Computed values

We ran DFT-PBEsol on BaSrAsCl in P4/mmm and found that its formation enthalpy is -1.68 eV atom⁻¹. Measurements on unstrained Ti3Ir (Pm-3n) find a band gap of 0 eV (a metal, no gap). We ran DFT-PBE on A15 Ti$_3$Ir in Pm$\bar{3}$n (-3% (111) biaxial strain) and found that its computed energy gap is 0.00 eV. We ran PET-OMat-S (machine-learned potential) on a sheet of HfPtSe4 and found that its softest optical mode frequency at q = 0 (negative if unstable) is -59.68 cm⁻¹. When InGa$_2$AlSe$_6$ in R3 is calculated with RPBE (remark: doubtful), the DOS near E$_F$ (about ±0.2 eV) is 0.011 states/eV per atom.